DFT results

Crystal & Space group & System & Method & Remark & Result & experiment \\
\hline
As1 B1 Mn1 O1 & Pmc2$_1$ & pressure: 3 GPa & rMS-RPBEl & - & maximum atom-resolved spin moment 3.619 μB & - \\
cobalt metastannate (CoSnO$_3$) & R-3 & [0001] axis strained uniaxially by -1% & DFT-r2SCAN & - & maximum atom-resolved spin moment 2.694 μB; E(ε) − E(0) 0.728 meV atom⁻¹; uniaxial normal stress (compression negative) -1.770 GPa & - \\
Ca1 Co1 O8 S2 & C2/m & 120° spin spiral & DFT-PBEsol & - & maximum atom-resolved spin moment 2.603 μB; relative energy vs. the run started with all spins parallel -6.468 meV per Co atom & - \\
Fe1 La2 O6 Rh1 & R-3 & - & DFT-HSE06 & - & maximum atom-resolved spin moment 4.152 μB; median photon energy of the optical transitions 7.276 eV & - \\
Ta2VO6 & P42/mnm & +1% biaxial strain in the (001) plane & DFT-HSE06 & not the ground state & maximum atom-resolved spin moment 2.126 μB; median photon energy of the optical transitions 6.132 eV & - \\
Au1 Co3 N1 & P-4m2 & - & MGGAC & not the ground state & maximum atom-resolved spin moment 1.662 μB & - \\
As2 Br3 Fe2 N3 & P1 & - & MS0 & - & maximum atom-resolved spin moment 3.490 μB & - \\
strontium nickel tungstate (Sr$_2$NiWO$_6$) & I4/m & - & HSEsol & - & maximum atom-resolved spin moment 1.726 μB & ordered moment 1.9 μB (for Ni, give or take 0.2, at 1.5 K, by neutron diffraction, on a powder) \\